Simulation summary

crystal & space group & case & functional & remark & highest zone-center phonon frequency [cm⁻¹] & experiment \\
\hline
BaSiF$_6$ (barium fluorosilicate) & R$\bar{3}$m, #166 & - & r²SCAN & without LO-TO splitting & 726 & - \\
W3Te4 & P63/m & - & r²SCAN & without LO-TO splitting & 206 & - \\
Mg2LaCu & F-43m & - & GGA-PBEsol & without LO-TO splitting & 239 & - \\
Ti3Nb3Al2C4 & P3m1 & - & GGA-PBEsol & without LO-TO splitting & 670 & - \\
MnCoNi4 & Pmm2 & at 5 GPa & PET-OMat-S (machine-learned potential) & without LO-TO splitting & 297 & - \\
cesium rubidium gold oxide (CsRbAu$_2$O$_4$) & Amm2, #38 & - & optPBE-vdW & without LO-TO splitting & 561 & - \\
thorium osmium hydride (ThOsH$_6$) & R$\bar{3}$m, #166 & - & r²SCAN & without LO-TO splitting & 2121 & - \\
Li2ThSnSe4 & P2/m & - & r²SCAN & without LO-TO splitting & 236 & - \\
magnesium cadmium zinc selenide (Mg$_3$CdZn$_4$Se$_8$) & P3m1, #156 & - & PET-OMAD-S (machine-learned potential) & without LO-TO splitting & 323 & - \\
titanium indium nitride (Ti$_3$InN) & Pm$\bar{3}$m, #221 & -1% (001) biaxial strain & PET-OMat-S (machine-learned potential) & without LO-TO splitting & 587 & - \\
LiSbS & C2/m & at 3 GPa & HSE & without LO-TO splitting & 434 & - \\
Pt7Cu & Fm-3m & - & PET-OMat-S (machine-learned potential) & without LO-TO splitting & 196 & - \\
Y4Hf3ZrP4 & C2/m & - & r²SCAN & without LO-TO splitting & 276 & - \\
β-Sn & I41/amd & +1.5% uniaxial strain along [100] & HSE & without LO-TO splitting & 128 & unstrained Sn (β-Sn, I41/amd): highest zone-centre phonon = 132.5 cm⁻¹ (Γ5 mode, neutron scattering) \\
TiSn3S3Se5 & P3m1 & +1.6% uniaxial strain along [1-100] & PET-MAD-S 1.6+D3(BJ) (machine-learned potential) & without LO-TO splitting & 336 & - \\
ScBi2SbS6 & P1 & -1.2% uniaxial strain along [001] & GGA-PBEsol & without LO-TO splitting & 331 & - \\
Hf-Nb compound HfNb & Fd$\bar{3}$m, #227 & - & MACE-MPA-0 (machine-learned potential) & without LO-TO splitting & 132 & - \\
δ-Sb$_2$Te & - & +1.6% strain applied along the [1$\bar{1}$00] axis & r2SCAN+D3(BJ) & without LO-TO splitting & 174 & Sb2Te (P-3m1): highest zone-centre phonon = 162 cm⁻¹ (film, Raman at room temperature) \\
Ta4CuIrAl4 & Amm2 & - & GGA-PBEsol & without LO-TO splitting & 363 & - \\
magnesium vanadium oxide (Mg$_3$VO$_4$) & P2/c, #13 & -2.4% (100) biaxial strain & HSE & without LO-TO splitting & 624 & - \\
HfS$_3$ (hafnium trisulfide) & P2$_1$/m, #11 & +2% strain applied along the [100] axis & r2SCAN+D3(BJ) & without LO-TO splitting & 535 & unstrained HfS3 (monoclinic P2_1/m, P21/m): highest zone-centre phonon = 524 cm⁻¹ (single crystal, 300 K, Raman) \\
Ag$_2$CdSiSeTe$_3$ & Cm, #8 & - & PET-OMat-S (machine-learned potential) & without LO-TO splitting & 350 & - \\
InGaSTe & P$\bar{3}$m1, #164 & - & PBEsol+D3 & without LO-TO splitting & 280 & - \\
zirconium gallium germanide (ZrGa$_2$Ge) & P4/mmm, #123 & - & LDA & without LO-TO splitting & 222 & - \\
magnesium nickel thorium nitride (MgNiTh$_2$N$_4$) & Pmm2, #25 & - & PET-MAD-S 1.6 (machine-learned potential) & without LO-TO splitting & 602 & - \\
cobalt aluminum germanide (Co$_4$Al$_3$Ge) & P4/mmm, #123 & - & GGA-PBEsol & without LO-TO splitting & 385 & - \\
SrRhGe$_2$Si & I4mm, #107 & - & SevenNet-0 (machine-learned potential) & without LO-TO splitting & 337 & - \\
barium gold hydride (BaAuH$_3$) & R3m, #160 & - & SG4 & without LO-TO splitting & 1597 & - \\
BBr3 & P63/m & at 2 GPa & vdW-DF-cx & without LO-TO splitting & 795 & - \\
LiPF6 & Fm-3m & - & PET-MAD-S 1.6 (machine-learned potential) & without LO-TO splitting & 819 & - \\
SnCd2SSe2 & P3m1 & - & MACE-MPA-0 (machine-learned potential) & without LO-TO splitting & 201 & - \\
HfInZn & P4/nmm & - & PET-MAD-S 1.6 (machine-learned potential) & without LO-TO splitting & 154 & - \\